Relaxed structures from a DFT study of vanadium (V, which isn't a vacancy) on Sc's site in Sc2O3 (Ia-3)

They can include metastable forms and reference structures, such as a clean host or a free molecule. Learned potentials proposed many of the starting structures, and made any amorphous part.

A periodic cell (O96Sc63V, charge +1, atomic moments summing to 0.9 μB), relaxed in r2SCAN:
160
Lattice="-9.8336 -9.8336 0 -9.8336 0 -9.8336 0 -9.8336 -9.8336" pbc="T T T"
O -11.175 -11.118 -18.727
O -13.809 -13.361 -18.38
O -16.042 -15.736 -18.273
Sc -12.642 -14.75 -17.208
Sc -11.922 -9.832 -17.208
Sc -14.746 -12.291 -16.859
Sc -9.817 -7.372 -16.867
O -8.437 -8.956 -16.21
O -15.685 -18.315 -16.056
O -16.037 -13.816 -16.149
O -13.447 -10.772 -16.147
O -13.824 -16.16 -16.039
O -10.756 -11.231 -16.039
O -18.27 -16.065 -15.695
O -13.355 -13.466 -15.686
O -11.173 -8.547 -15.689
Sc -14.742 -19.651 -14.753
Sc -12.29 -16.863 -14.751
Sc -17.21 -12.646 -14.751
Sc -12.286 -11.944 -14.753
Sc -9.817 -9.856 -14.753
Sc -14.744 -9.835 -14.754
Sc -7.353 -7.734 -14.754
Sc -9.831 -4.921 -14.751
Sc -14.752 -14.75 -14.748
O -13.366 -18.389 -13.824
O -16.144 -16.047 -13.815
O -11.225 -13.463 -13.809
O -8.422 -11.125 -13.814
O -13.347 -8.543 -13.815
O -10.773 -16.149 -13.461
O -15.688 -13.359 -13.46
O -13.801 -11.229 -13.46
O -8.886 -8.442 -13.493
O -10.771 -6.309 -13.464
O -13.459 -15.695 -13.358
O -18.38 -13.816 -13.357
O -8.539 -13.811 -13.365
O -11.106 -10.763 -13.366
O -6.199 -8.902 -13.366
Sc -14.747 -17.209 -12.64
Sc -9.832 -12.293 -12.64
Sc -16.86 -14.75 -12.292
Sc -11.942 -14.75 -12.292
Sc -12.639 -9.828 -12.295
Sc -7.721 -9.832 -12.287
Sc -2.805 -9.839 -12.29
Sc -11.943 -4.916 -12.291
Sc -9.831 -7.373 -11.95
Sc -9.831 -17.207 -11.944
Sc -14.747 -12.292 -11.944
Sc -4.916 -12.293 -11.936
O -11.105 -18.737 -11.217
O -8.538 -15.69 -11.218
O -13.46 -13.807 -11.227
O -16.032 -10.765 -11.218
O -6.201 -10.77 -11.224
O -11.125 -8.889 -11.231
O -8.546 -5.853 -11.225
O -10.772 -13.35 -11.122
O -18.72 -11.226 -11.091
O -8.893 -11.224 -11.124
O -13.828 -8.444 -11.116
O -3.966 -8.439 -11.125
O -5.853 -6.308 -11.123
O -10.772 -3.523 -11.118
O -11.224 -16.037 -10.775
O -16.143 -13.454 -10.768
O -6.305 -13.468 -10.771
O -13.366 -11.111 -10.76
O -3.514 -11.124 -10.77
O -8.44 -8.541 -10.781
O -11.223 -6.203 -10.771
Sc -9.817 -19.645 -9.83
Sc -7.405 -16.854 -9.83
Sc -9.839 -14.742 -9.834
Sc -12.291 -12.637 -9.832
Sc -17.186 -11.933 -9.829
Sc -7.374 -11.941 -9.831
Sc -14.742 -9.849 -9.832
Sc -9.836 -9.83 -9.835
Sc -4.91 -9.831 -9.83
Sc -12.296 -7.721 -9.837
Sc -2.452 -7.723 -9.832
Sc -7.375 -7.021 -9.833
Sc -14.748 -4.926 -9.831
Sc -9.831 -4.912 -9.832
Sc -4.918 -4.917 -9.836
Sc -12.282 -2.807 -9.829
O -8.438 -13.464 -8.892
O -11.232 -11.115 -8.893
O -6.305 -8.541 -8.896
O -13.36 -6.211 -8.886
O -3.522 -6.201 -8.899
O -8.437 -3.603 -8.889
O -16.293 -8.65 -8.742
O -8.903 -16.139 -8.55
O -13.826 -13.341 -8.546
O -15.686 -11.184 -8.529
O -5.852 -11.225 -8.545
O -10.786 -8.44 -8.544
O -0.922 -8.434 -8.544
O -8.894 -6.302 -8.543
O -11.128 -13.805 -8.444
O -8.547 -10.771 -8.441
O -13.493 -8.891 -8.443
O -3.614 -8.895 -8.437
O -6.203 -5.849 -8.434
O -11.113 -3.966 -8.425
O -8.437 -0.879 -8.374
Sc -9.835 -12.29 -7.724
Sc -14.749 -7.381 -7.701
Sc -4.912 -7.375 -7.725
Sc -9.818 -2.46 -7.717
Sc -7.723 -14.754 -7.375
V -16.873 -9.833 -7.376
Sc -11.953 -9.832 -7.375
Sc -7.022 -9.833 -7.374
Sc -7.723 -4.913 -7.376
Sc -2.808 -4.916 -7.377
Sc -9.835 -7.377 -7.026
Sc -4.916 -2.451 -7.05
O -13.492 -10.775 -6.308
O -8.547 -8.896 -6.308
O -11.127 -5.86 -6.307
O -1.278 -5.865 -6.326
O -6.208 -3.929 -6.311
O -8.894 -13.366 -6.208
O -10.786 -11.225 -6.206
O -5.851 -8.44 -6.204
O -3.974 -6.305 -6.204
O -8.904 -3.529 -6.201
O -6.459 -1.182 -6.01
O -6.305 -11.125 -5.853
O -11.231 -8.55 -5.857
O -8.437 -6.203 -5.857
O -3.526 -3.622 -5.867
Sc -12.296 -11.945 -4.915
Sc -9.836 -9.837 -4.915
Sc -7.374 -7.725 -4.918
Sc -2.448 -7.025 -4.92
Sc -9.839 -4.925 -4.916
Sc -4.914 -4.906 -4.919
Sc -7.406 -2.812 -4.922
O -8.441 -11.127 -3.969
O -6.305 -6.198 -3.978
O -1.391 -3.629 -3.98
O -8.893 -8.444 -3.626
O -5.868 -3.5 -3.641
O -3.995 -1.391 -3.635
O -11.125 -10.778 -3.519
O -6.202 -8.897 -3.526
O -3.627 -5.853 -3.53
Sc -9.832 -12.294 -2.8
Sc -4.916 -7.374 -2.814
Sc -7.722 -9.836 -2.463
Sc -7.018 -4.916 -2.458
O -3.628 -3.981 -1.387
O -5.866 -6.332 -1.275
O -8.421 -8.543 -0.936

A periodic cell (O48Sc31V, charge +2), relaxed in HSE06 with forces of up to 0.14 eV/Å left:
80
Lattice="0 0 -9.8336 0 9.8336 0 9.8336 0 0" pbc="T T T"
O 6.298 3.631 -8.885
O 1.383 6.262 -8.872
O 8.516 8.55 -8.89
O 3.361 1.142 -8.679
O 8.885 1.398 -8.551
O 0.926 3.564 -8.556
O 5.835 6.329 -8.549
O 3.938 8.527 -8.492
O 6.189 0.95 -8.446
O 3.616 3.921 -8.445
O 8.533 5.872 -8.432
O 1.444 9.02 -8.319
Sc 4.929 2.467 -7.703
Sc 9.818 7.346 -7.7
V 2.788 0 -7.379
Sc 7.738 -0.001 -7.378
Sc 2.11 4.917 -7.377
Sc 7.018 4.917 -7.376
Sc 9.819 2.485 -7.056
Sc 4.93 7.368 -7.053
O 1.444 0.814 -6.436
O 3.937 1.305 -6.263
O 8.534 3.96 -6.322
O 3.617 5.914 -6.311
O 6.189 8.885 -6.308
O 5.834 3.503 -6.205
O 0.926 6.272 -6.198
O 8.885 8.436 -6.205
O 3.36 8.69 -6.078
O 8.514 1.284 -5.866
O 1.382 3.573 -5.882
O 6.297 6.202 -5.869
Sc 4.953 0.022 -4.915
Sc 2.484 2.1 -4.919
Sc 7.385 2.804 -4.92
Sc 4.916 4.926 -4.914
Sc 9.821 4.896 -4.912
Sc 2.408 7.003 -4.91
Sc 7.37 7.708 -4.916
Sc 9.828 9.79 -4.902
O 6.305 1.281 -3.998
O 3.525 3.618 -3.987
O 8.45 6.204 -3.973
O 1.409 8.533 -3.966
O 0.958 1.378 -3.673
O 3.643 0.932 -3.552
O 8.886 3.519 -3.632
O 3.96 6.322 -3.641
O 5.848 8.453 -3.632
O 6.203 3.97 -3.537
O 1.292 5.85 -3.541
O 8.555 8.891 -3.532
Sc 4.916 2.467 -2.807
Sc 0 7.365 -2.791
Sc 2.129 -0.001 -2.46
Sc 7.029 -0.001 -2.46
Sc 2.812 4.918 -2.461
Sc 7.714 4.917 -2.462
Sc 0 2.469 -2.131
Sc 4.916 7.368 -2.114
O 8.556 0.943 -1.391
O 1.293 3.984 -1.38
O 6.204 5.864 -1.384
O 3.644 8.903 -1.369
O 5.847 1.381 -1.289
O 3.957 3.513 -1.281
O 8.885 6.314 -1.29
O 0.957 8.456 -1.247
O 1.41 1.302 -0.956
O 8.451 3.63 -0.948
O 3.526 6.215 -0.934
O 6.306 8.552 -0.923
Sc 9.829 0.045 -0.02
Sc 7.37 2.125 -0.007
Sc 2.407 2.831 -0.01
Sc 4.917 4.907 -0.007
Sc 9.822 4.939 -0.009
Sc 7.386 7.031 -0.001
Sc 2.485 7.735 -0.005
Sc 4.955 9.81 -0.006

A periodic cell (O48Sc31V, charge +1, net moment 1 μB), relaxed in HSE06:
80
Lattice="0 0 -9.8336 0 9.8336 0 9.8336 0 0" pbc="T T T"
Sc 2.422 2.819 -9.832
Sc 2.478 7.735 -9.832
Sc 4.931 9.811 -9.829
O 6.3 3.626 -8.889
O 1.389 6.233 -8.885
O 8.491 8.55 -8.893
O 3.374 1.179 -8.73
O 8.889 1.392 -8.542
O 0.93 3.546 -8.549
O 5.845 6.315 -8.548
O 3.978 8.489 -8.527
O 6.188 0.946 -8.447
O 3.62 3.935 -8.441
O 8.54 5.871 -8.437
O 1.403 8.956 -8.378
Sc 4.917 2.455 -7.699
Sc 0.008 7.37 -7.719
V 2.792 0.001 -7.378
Sc 7.731 0 -7.377
Sc 2.107 4.917 -7.377
Sc 7.021 4.917 -7.378
Sc 4.917 7.38 -7.056
Sc 0.007 2.464 -7.037
O 1.403 0.879 -6.377
O 8.54 3.963 -6.317
O 3.62 5.899 -6.314
O 6.187 8.888 -6.309
O 3.977 1.344 -6.229
O 5.844 3.518 -6.207
O 0.929 6.289 -6.206
O 8.889 8.441 -6.213
O 3.373 8.655 -6.026
O 8.492 1.283 -5.862
O 1.389 3.601 -5.87
O 6.3 6.207 -5.866
Sc 4.93 0.022 -4.926
Sc 2.478 2.099 -4.923
Sc 7.383 2.806 -4.922
Sc 4.917 4.928 -4.918
Sc 9.826 4.905 -4.917
Sc 2.422 7.015 -4.922
Sc 7.371 7.72 -4.919
Sc 0.009 9.808 -4.918
O 6.303 1.285 -3.994
O 3.53 3.626 -3.981
O 8.447 6.207 -3.976
O 1.402 8.535 -3.969
O 0.948 1.384 -3.657
O 8.889 3.523 -3.631
O 3.963 6.324 -3.64
O 5.849 8.45 -3.632
O 3.632 0.932 -3.542
O 6.206 3.975 -3.535
O 1.29 5.855 -3.538
O 8.551 8.895 -3.536
Sc 4.916 2.461 -2.812
Sc 9.831 7.372 -2.799
Sc 2.113 0.001 -2.461
Sc 7.025 0 -2.46
Sc 2.808 4.916 -2.461
Sc 7.722 4.917 -2.461
Sc 9.831 2.462 -2.122
Sc 4.916 7.373 -2.109
O 8.551 0.939 -1.385
O 1.29 3.979 -1.383
O 6.206 5.859 -1.387
O 3.632 8.901 -1.379
O 5.848 1.385 -1.289
O 3.963 3.51 -1.282
O 8.888 6.31 -1.291
O 0.948 8.451 -1.265
O 1.401 1.3 -0.952
O 8.446 3.627 -0.945
O 3.53 6.208 -0.94
O 6.303 8.549 -0.928
Sc 0.009 0.025 -0.003
Sc 7.371 2.114 -0.002
Sc 4.917 4.906 -0.003
Sc 9.826 4.929 -0.004
Sc 7.382 7.027 0

A periodic cell (O48Sc31V, net moment 2 μB), relaxed in HSE06 with forces of up to 0.19 eV/Å left:
80
Lattice="0 0 -9.8336 0 9.8336 0 9.8336 0 0" pbc="T T T"
Sc 0.013 0.011 -9.828
Sc 2.45 2.8 -9.825
Sc 2.47 7.743 -9.821
Sc 4.904 9.83 -9.82
O 6.3 3.624 -8.894
O 1.389 6.219 -8.892
O 8.466 8.546 -8.896
O 3.483 1.254 -8.838
O 8.89 1.39 -8.544
O 0.938 3.536 -8.548
O 5.851 6.311 -8.546
O 3.975 8.469 -8.531
O 6.202 0.942 -8.447
O 3.622 3.966 -8.448
O 8.541 5.863 -8.443
O 1.332 8.913 -8.42
Sc 4.903 2.445 -7.716
Sc 0.01 7.38 -7.723
V 2.787 0 -7.377
Sc 7.732 0 -7.378
Sc 2.105 4.916 -7.378
Sc 7.019 4.917 -7.378
Sc 0.01 2.455 -7.034
Sc 4.902 7.388 -7.036
O 1.331 0.922 -6.335
O 8.541 3.971 -6.31
O 3.621 5.866 -6.309
O 6.203 8.892 -6.308
O 3.973 1.364 -6.223
O 5.851 3.523 -6.208
O 0.937 6.298 -6.208
O 8.89 8.444 -6.211
O 8.467 1.288 -5.859
O 1.388 3.616 -5.863
O 6.301 6.209 -5.861
O 3.482 8.581 -5.917
Sc 4.905 0.004 -4.936
Sc 2.469 2.092 -4.933
Sc 7.376 2.81 -4.921
Sc 4.917 4.92 -4.921
Sc 9.831 4.913 -4.918
Sc 2.451 7.032 -4.93
Sc 7.372 7.724 -4.918
Sc 0.014 9.822 -4.926
O 6.302 1.29 -3.987
O 3.53 3.624 -3.981
O 8.445 6.208 -3.977
O 1.393 8.538 -3.97
O 0.94 1.386 -3.64
O 8.893 3.526 -3.628
O 3.97 6.313 -3.634
O 5.852 8.445 -3.631
O 3.624 0.936 -3.536
O 6.208 3.977 -3.531
O 1.293 5.857 -3.536
O 8.542 8.896 -3.534
Sc 4.915 2.456 -2.817
Sc 9.832 7.376 -2.812
Sc 2.106 0.001 -2.462
Sc 7.015 0 -2.459
Sc 2.809 4.916 -2.461
Sc 7.726 4.917 -2.461
Sc -0.001 2.458 -2.11
Sc 4.915 7.378 -2.106
O 8.543 0.938 -1.388
O 1.292 3.978 -1.385
O 6.208 5.858 -1.39
O 3.624 8.898 -1.386
O 5.851 1.39 -1.291
O 3.97 3.521 -1.287
O 8.893 6.308 -1.294
O 0.941 8.448 -1.281
O 1.391 1.294 -0.952
O 8.445 3.626 -0.945
O 3.529 6.21 -0.941
O 6.302 8.542 -0.934
Sc 7.373 2.108 -0.002
Sc 4.917 4.915 0
Sc 9.829 4.92 -0.002
Sc 7.378 7.023 -0.001

A periodic cell (O48Sc31V, charge -1, net moment 3 μB), relaxed in HSE06:
80
Lattice="0 0 -9.8336 0 9.8336 0 9.8336 0 0" pbc="T T T"
Sc 4.895 0.002 -9.811
Sc 2.461 2.81 -9.83
Sc 4.912 4.92 -9.83
Sc 7.37 7.023 -9.831
Sc 2.461 7.745 -9.812
Sc 0.017 9.829 -9.821
O 3.555 1.336 -8.975
O 6.301 3.622 -8.9
O 1.391 6.2 -8.897
O 8.437 8.543 -8.894
O 4.005 8.426 -8.557
O 8.893 1.388 -8.543
O 0.932 3.533 -8.544
O 8.54 5.855 -8.451
O 5.859 6.3 -8.541
O 1.274 8.865 -8.477
O 6.213 0.939 -8.447
O 3.619 3.986 -8.446
Sc 4.895 2.434 -7.735
Sc 0.018 7.389 -7.736
V 2.828 0.001 -7.379
Sc 7.727 0 -7.377
Sc 2.101 4.917 -7.377
Sc 7.014 4.917 -7.378
Sc 0.017 2.445 -7.02
Sc 4.894 7.4 -7.019
O 1.274 0.97 -6.278
O 8.54 3.979 -6.303
O 3.62 5.847 -6.309
O 6.213 8.895 -6.309
O 4.004 1.407 -6.198
O 5.859 3.535 -6.214
O 0.932 6.302 -6.211
O 8.892 8.446 -6.212
O 8.438 1.291 -5.861
O 1.39 3.634 -5.858
O 6.302 6.212 -5.855
O 3.555 8.499 -5.78
Sc 0.018 0.004 -4.934
Sc 2.461 2.089 -4.943
Sc 7.37 2.81 -4.925
Sc 0 4.916 -4.92
Sc 4.912 4.915 -4.924
Sc 2.462 7.024 -4.925
Sc 7.371 7.736 -4.918
Sc 4.896 9.832 -4.944
O 6.306 1.295 -3.975
O 3.528 3.625 -3.981
O 8.441 6.208 -3.979
O 1.379 8.539 -3.974
O 0.936 1.386 -3.62
O 8.889 3.527 -3.628
O 3.979 6.296 -3.62
O 5.859 8.444 -3.624
O 3.619 0.94 -3.529
O 6.208 3.98 -3.532
O 1.285 5.856 -3.526
O 8.538 8.893 -3.531
Sc 4.913 2.453 -2.819
Sc 9.831 7.382 -2.815
Sc 2.097 0.001 -2.461
Sc 7.016 0 -2.46
Sc 2.81 4.916 -2.461
Sc 7.728 4.917 -2.461
Sc 9.831 2.452 -2.107
Sc 4.913 7.381 -2.102
O 8.538 0.941 -1.39
O 1.284 3.979 -1.396
O 6.208 5.854 -1.39
O 3.618 8.894 -1.392
O 5.858 1.391 -1.297
O 3.979 3.538 -1.301
O 8.889 6.306 -1.294
O 0.936 8.448 -1.302
O 1.378 1.294 -0.947
O 8.441 3.625 -0.942
O 3.527 6.209 -0.941
O 6.306 8.539 -0.946
Sc 7.371 2.099 -0.003
Sc 9.833 4.918 -0.001

A periodic cell (O48Sc31V, charge -2), relaxed in HSE06 with forces of up to 0.13 eV/Å left:
80
Lattice="0 0 -9.8336 0 9.8336 0 9.8336 0 0" pbc="T T T"
Sc 0.11 0.081 -9.751
Sc 7.367 7.032 -9.827
Sc 2.472 7.751 -9.806
Sc 4.943 9.802 -9.823
Sc 2.354 2.727 -9.695
O 3.68 1.338 -9.08
O 6.295 3.627 -8.906
O 1.385 6.23 -8.904
O 8.449 8.55 -8.885
O 8.847 1.406 -8.56
O 0.84 3.651 -8.54
O 8.523 5.874 -8.461
O 5.832 6.318 -8.547
O 3.941 8.517 -8.525
O 6.231 0.932 -8.449
O 3.593 3.976 -8.441
O 1.278 8.852 -8.414
Sc 4.899 2.435 -7.759
Sc 0 7.387 -7.727
V 2.58 0.372 -7.648
Sc 7.736 -0.001 -7.386
Sc 2.079 4.92 -7.382
Sc 7.02 4.916 -7.381
Sc 0.151 2.344 -7.109
Sc 4.856 7.427 -7.013
O 3.943 1.375 -6.282
O 8.528 3.998 -6.306
O 3.607 5.827 -6.309
O 6.221 8.894 -6.327
O 1.302 0.825 -6.241
O 5.852 3.517 -6.226
O 0.929 6.286 -6.208
O 8.879 8.424 -6.199
O 8.472 1.28 -5.874
O 1.397 3.591 -5.869
O 6.286 6.207 -5.863
O 3.631 8.427 -5.684
Sc 2.472 2.064 -4.953
Sc 7.396 2.802 -4.959
Sc 4.89 9.811 -4.973
Sc 4.91 4.899 -4.932
Sc 9.823 4.888 -4.942
Sc 2.471 6.999 -4.907
Sc 7.361 7.713 -4.921
Sc 9.832 9.813 -4.912
O 6.318 1.288 -3.998
O 3.529 3.597 -3.993
O 8.445 6.199 -3.984
O 1.377 8.514 -3.96
O 3.634 0.932 -3.556
O 0.939 1.379 -3.645
O 8.89 3.518 -3.639
O 3.983 6.255 -3.607
O 5.873 8.438 -3.629
O 6.214 3.971 -3.549
O 1.286 5.828 -3.515
O 8.544 8.87 -3.524
Sc 4.92 2.45 -2.814
Sc 0.01 7.37 -2.802
Sc 7.036 0.002 -2.472
Sc 7.715 4.917 -2.473
Sc 2.117 9.819 -2.475
Sc 2.818 4.875 -2.433
Sc 0.002 2.454 -2.124
Sc 4.92 7.362 -2.122
O 8.557 0.957 -1.399
O 1.279 3.967 -1.376
O 6.203 5.849 -1.393
O 3.644 8.877 -1.408
O 5.886 1.374 -1.317
O 4.003 3.537 -1.313
O 8.871 6.325 -1.305
O 0.965 8.451 -1.28
O 1.403 1.292 -1.033
O 8.43 3.64 -0.966
O 6.328 8.526 -0.967
O 3.521 6.21 -0.932
Sc 7.377 2.106 -0.021
Sc 4.89 4.9 -0.007
Sc 9.828 4.944 -0.024

A periodic cell (O48Sc31V, charge -2, net moment 2 μB), relaxed in HSE06 with forces of up to 0.14 eV/Å left:
80
Lattice="0 0 -9.8336 0 9.8336 0 9.8336 0 0" pbc="T T T"
Sc 0.098 0.077 -9.755
Sc 7.368 7.032 -9.828
Sc 2.465 7.745 -9.812
Sc 4.935 9.813 -9.827
Sc 2.356 2.737 -9.713
O 3.673 1.342 -9.062
O 6.295 3.623 -8.908
O 1.387 6.221 -8.91
O 8.444 8.551 -8.886
O 8.836 1.405 -8.554
O 6.224 0.928 -8.451
O 0.848 3.649 -8.539
O 8.524 5.87 -8.462
O 5.842 6.31 -8.547
O 3.961 8.484 -8.54
O 3.592 3.972 -8.44
O 1.273 8.833 -8.438
Sc 4.904 2.435 -7.759
Sc 0 7.383 -7.736
V 2.668 0.262 -7.582
Sc 2.081 4.924 -7.383
Sc 7.016 4.915 -7.382
Sc 7.728 9.832 -7.385
Sc 0.137 2.349 -7.102
Sc 4.864 7.418 -7.017
O 3.971 1.394 -6.251
O 8.53 3.999 -6.307
O 3.61 5.833 -6.311
O 6.215 8.894 -6.323
O 1.298 0.855 -6.218
O 5.857 3.523 -6.226
O 0.93 6.292 -6.211
O 8.882 8.427 -6.205
O 8.463 1.28 -5.874
O 1.403 3.598 -5.873
O 6.288 6.212 -5.862
O 3.61 8.447 -5.715
Sc 7.393 2.802 -4.959
Sc 4.889 9.82 -4.967
Sc 2.471 2.068 -4.946
Sc 4.909 4.901 -4.936
Sc 9.828 4.889 -4.945
Sc 2.47 7.003 -4.911
Sc 7.366 7.721 -4.922
Sc 9.832 9.821 -4.914
O 6.319 1.288 -3.992
O 3.529 3.605 -3.99
O 8.445 6.2 -3.988
O 1.378 8.517 -3.97
O 0.933 1.381 -3.635
O 8.889 3.52 -3.641
O 3.984 6.264 -3.611
O 5.869 8.439 -3.63
O 3.63 0.931 -3.547
O 6.214 3.974 -3.55
O 1.287 5.835 -3.52
O 8.541 8.873 -3.523
Sc 4.917 2.45 -2.819
Sc 0.009 7.374 -2.806
Sc 7.034 0.002 -2.47
Sc 7.719 4.917 -2.473
Sc 2.107 9.82 -2.473
Sc 2.815 4.88 -2.439
Sc 0.001 2.453 -2.125
Sc 4.917 7.368 -2.117
O 8.555 0.956 -1.397
O 1.279 3.966 -1.38
O 6.201 5.85 -1.394
O 3.636 8.88 -1.407
O 5.881 1.378 -1.318
O 4.006 3.542 -1.317
O 8.871 6.323 -1.307
O 0.959 8.449 -1.292
O 1.402 1.291 -1.024
O 8.429 3.637 -0.964
O 6.322 8.528 -0.965
O 3.522 6.206 -0.938
Sc 7.372 2.101 -0.018
Sc 4.889 4.9 -0.003
Sc 9.827 4.943 -0.022

A periodic cell (O48Sc31V, charge -4, net moment 2 μB), relaxed in HSE06:
80
Lattice="0 0 -9.8336 0 9.8336 0 9.8336 0 0" pbc="T T T"
Sc 4.894 0.044 -9.801
Sc 4.902 4.946 -9.826
Sc 9.79 4.932 -9.814
Sc 7.389 7.023 -9.792
Sc 2.499 7.767 -9.689
O 3.682 1.481 -9.127
O 1.272 6.235 -9.01
O 6.29 3.632 -8.908
O 8.449 8.553 -8.893
O 8.882 1.414 -8.577
O 0.934 3.546 -8.558
O 1.268 9.067 -8.607
O 3.608 4.037 -8.465
O 8.465 5.785 -8.484
O 5.826 6.312 -8.532
O 4.062 8.578 -8.489
O 6.23 0.968 -8.443
Sc 4.864 2.431 -7.746
Sc 0.209 7.536 -7.619
Sc 7.001 4.923 -7.37
Sc 2.098 5.017 -7.428
Sc 7.714 9.829 -7.382
V 2.545 9.295 -7.081
Sc 0.032 2.434 -7.035
Sc 4.791 7.362 -7.01
O 1.299 0.986 -6.33
O 8.529 3.948 -6.311
O 6.212 8.912 -6.321
O 4.031 1.444 -6.175
O 5.87 3.531 -6.207
O 3.595 5.725 -6.195
O 0.778 6.143 -6.245
O 8.793 8.415 -6.216
O 8.454 1.273 -5.897
O 1.393 3.602 -5.86
O 6.287 6.208 -5.848
O 3.732 8.444 -5.573
Sc 2.304 7.11 -5.112
Sc 4.949 0.035 -4.959
Sc 2.48 2.087 -4.966
Sc 7.383 2.787 -4.951
Sc 0.146 9.697 -5.049
Sc 0.006 4.859 -4.918
Sc 4.901 4.933 -4.887
Sc 7.354 7.727 -4.922
O 6.345 1.297 -3.968
O 3.523 3.617 -3.962
O 8.424 6.177 -3.976
O 1.409 8.518 -3.865
O 0.975 1.368 -3.645
O 8.875 3.49 -3.635
O 1.273 5.851 -3.563
O 5.891 8.458 -3.6
O 3.652 0.946 -3.509
O 6.219 3.955 -3.514
O 4.044 6.265 -3.546
O 8.558 8.851 -3.53
Sc 4.918 2.461 -2.81
Sc 0.004 7.374 -2.795
Sc 7.717 4.915 -2.463
Sc 2.818 4.963 -2.486
Sc 7.042 9.822 -2.474
Sc 2.114 9.828 -2.446
Sc 0.022 2.445 -2.142
Sc 4.909 7.395 -2.091
O 8.541 0.968 -1.437
O 1.276 3.996 -1.427
O 6.214 5.863 -1.38
O 3.632 8.906 -1.362
O 5.895 1.414 -1.315
O 3.989 3.586 -1.325
O 8.865 6.308 -1.299
O 0.923 8.445 -1.297
O 1.379 1.32 -0.974
O 8.427 3.621 -0.974
O 3.532 6.238 -0.907
O 6.332 8.553 -0.935
Sc 7.371 2.121 -0.009
Sc 2.463 2.849 -0.025
Sc 9.816 9.826 -0.047

A periodic cell (O48Sc31V, charge -2, net moment 2 μB), relaxed in HSE06 with forces of up to 0.13 eV/Å left:
80
Lattice="0 0 -9.8336 0 9.8336 0 9.8336 0 0" pbc="T T T"
Sc 4.893 0.006 -9.812
Sc 2.464 7.753 -9.814
Sc 0.019 9.83 -9.82
O 3.548 1.333 -8.974
O 6.301 3.625 -8.9
O 1.398 6.201 -8.899
O 8.437 8.544 -8.897
O 4.011 8.428 -8.559
O 8.897 1.39 -8.544
O 0.929 3.532 -8.545
O 5.853 6.307 -8.545
O 1.279 8.872 -8.479
O 6.207 0.94 -8.437
O 3.617 3.989 -8.447
O 8.543 5.855 -8.447
Sc 4.892 2.438 -7.735
Sc 0.016 7.394 -7.74
V 2.833 0.001 -7.379
Sc 2.093 4.916 -7.376
Sc 7.013 4.918 -7.376
Sc 7.733 9.832 -7.379
Sc 0.015 2.442 -7.014
Sc 4.89 7.394 -7.02
O 1.278 0.962 -6.278
O 8.544 3.979 -6.314
O 3.617 5.845 -6.307
O 6.208 8.893 -6.313
O 4.012 1.405 -6.197
O 5.853 3.534 -6.213
O 0.93 6.302 -6.208
O 8.896 8.438 -6.207
O 8.438 1.288 -5.858
O 1.392 3.63 -5.854
O 6.301 6.211 -5.856
O 3.543 8.505 -5.784
Sc 0.02 0.004 -4.933
Sc 2.465 2.08 -4.943
Sc 7.368 2.816 -4.923
Sc 4.917 4.916 -4.92
Sc 9.828 4.916 -4.919
Sc 2.461 7.023 -4.92
Sc 7.372 7.738 -4.916
Sc 4.893 9.828 -4.944
O 6.315 1.29 -3.981
O 3.527 3.624 -3.985
O 8.436 6.205 -3.986
O 1.38 8.54 -3.971
O 0.937 1.399 -3.625
O 8.892 3.524 -3.632
O 3.979 6.298 -3.623
O 5.855 8.439 -3.627
O 3.623 0.938 -3.526
O 6.205 3.982 -3.527
O 1.283 5.851 -3.519
O 8.542 8.897 -3.528
Sc 4.918 2.454 -2.822
Sc 9.826 7.378 -2.819
Sc 2.094 0.003 -2.46
Sc 7.012 -0.001 -2.46
Sc 2.815 4.914 -2.463
Sc 7.732 4.919 -2.462
Sc 9.826 2.456 -2.102
Sc 4.917 7.38 -2.1
O 8.541 0.939 -1.393
O 1.283 3.984 -1.396
O 6.204 5.85 -1.395
O 3.623 8.896 -1.401
O 5.858 1.396 -1.293
O 3.979 3.528 -1.296
O 8.895 6.31 -1.291
O 0.937 8.442 -1.299
O 1.378 1.295 -0.948
O 8.43 3.631 -0.939
O 3.526 6.208 -0.939
O 6.309 8.54 -0.938
Sc 7.376 2.096 -0.002
Sc 2.458 2.811 0
Sc 4.915 4.917 -0.002
Sc 9.828 4.917 -0.001
Sc 7.371 7.016 -0.002
